Calculations on TaNbC2 [P2/m] (P4/mmm order) with optB88-vdW yield a density of states within about 0.4 eV of the Fermi level of 0.346 states/eV per atom.
With HSE03, we obtain for TaSn3Te8 [P-3m1] a density of states within about 0.4 eV of the Fermi level of 0.388 states/eV per atom.
With rSCAN, we obtain for NbSi [Cmmm] a density of states within about 0.4 eV of the Fermi level of 0.491 states/eV per atom.
Calculations on V10Ru [C2/m] (+2% biaxial strain in the (001) plane, other dimensions held) with HSE06 yield a density of states within about 0.4 eV of the Fermi level of 0.915 states/eV per atom, an energy relative to the unstrained cell of 14.46 meV/atom and a mean in-plane stress, positive in tension of 8.428 GPa.
With r²SCAN, we obtain for Ga5Al3Bi8 [Amm2] (on the lattice of Ga5Al3Sb8) a density of states within about 0.4 eV of the Fermi level of 0.044 states/eV per atom.
With WC, we obtain for AuPAs [P213, No. 198] a density of states within about 0.4 eV of the Fermi level of 0.419 states/eV per atom.
With rev-vdW-DF2, we obtain for Pt4HfTe10 [C2/m, No. 12] (at a pressure of 3 GPa) a density of states within about 0.4 eV of the Fermi level of 0.403 states/eV per atom.
With LDA, we obtain for PdNi3PtZr [Cm, No. 8] (Cm-type order, 42% pairs of dissimilar atoms) a density of states within about 0.4 eV of the Fermi level of 1.089 states/eV per atom.
Calculations on Cu9In2Ge [I4/mmm] (I4/mmm order with 67% unlike pairs) with HSE06 (remark: doubtful) yield a density of states within about 0.4 eV of the Fermi level of 0.214 states/eV per atom.
With r²SCAN, we obtain for Pb2Zr3HfAs2 [P-6m2, No. 187] a density of states within about 0.4 eV of the Fermi level of 0.659 states/eV per atom and an energy relative to the P3m1 order of 0.003 meV/atom.
Calculations on CrMnB4 [P6/mmm, No. 191] with r2SCAN+SOC yield a density of states within about 0.4 eV of the Fermi level of 0.368 states/eV per atom, a largest spin moment on one atom of 2.394 μB and a largest orbital moment on one atom, in size of 0.006 μB.
Calculations on Ge5Si2C7 [R3m] with TM yield a density of states within about 0.4 eV of the Fermi level of 0.181 states/eV per atom.
Calculations on GaB5P6 [P3m1] with r²SCAN yield a density of states within about 0.4 eV of the Fermi level of 0.075 states/eV per atom.
With LDA, we obtain for SnAg3Te4 [Pmn21, No. 31] a density of states within about 0.4 eV of the Fermi level of 0.495 states/eV per atom.
Measurements on LaMn7O12 (monoclinic quadruple perovskite I2/m, C2/m) find an ordered moment of 3.86 μB (for Mn, 1.5 K, neutron powder diffraction). With r²SCAN, we obtain for LaMn7O12 [Im-3] a density of states within about 0.4 eV of the Fermi level of 0.157 states/eV per atom, a spin polarisation near the Fermi level of 99.91 % and a largest spin moment on one atom of 3.901 μB.
With LDA, we obtain for Sn3HfS4Se2Te2 [Cm, No. 8] a density of states within about 0.4 eV of the Fermi level of 0.270 states/eV per atom.
With r²SCAN, we obtain for SnZn3Cu12 [P4/mmm, No. 123] a density of states within about 0.4 eV of the Fermi level of 0.271 states/eV per atom.
Calculations on TiWNi2Si2 [P21/m] with GGA-PBEsol yield a density of states within about 0.4 eV of the Fermi level of 0.620 states/eV per atom.
Calculations on MoTi4GeSi2 [Cmmm, No. 65] with HISS yield a density of states within about 0.4 eV of the Fermi level of 0.512 states/eV per atom.
With r2SCAN+rVV10, we obtain for NbW5Ta6 [Immm, No. 71] a density of states within about 0.4 eV of the Fermi level of 0.833 states/eV per atom.
Calculations on C6H12AgN2O8 [P-1] with mTASK (remark: doubtful: the average over energy may be far from the value at the Fermi level itself, and can even change the other way) yield a density of states within about 0.4 eV of the Fermi level of 0.097 states/eV per atom.
With r2SCAN+SOC, we obtain for In4AuAg [Pmma, No. 51] a density of states within about 0.4 eV of the Fermi level of 0.322 states/eV per atom.
With r²SCAN, we obtain for InCuPd [P-6m2, No. 187] (lattice fixed to that of AgCuIn) a density of states within about 0.4 eV of the Fermi level of 0.347 states/eV per atom.
With r²SCAN, we obtain for Pd6Sc3Lu2Y [Immm, No. 71] (+0.5% [001] uniaxial strain) a density of states within about 0.4 eV of the Fermi level of 0.600 states/eV per atom, an energy relative to the unstrained cell of 0.158 meV/atom and a uniaxial stress, positive in tension of 0.501 GPa.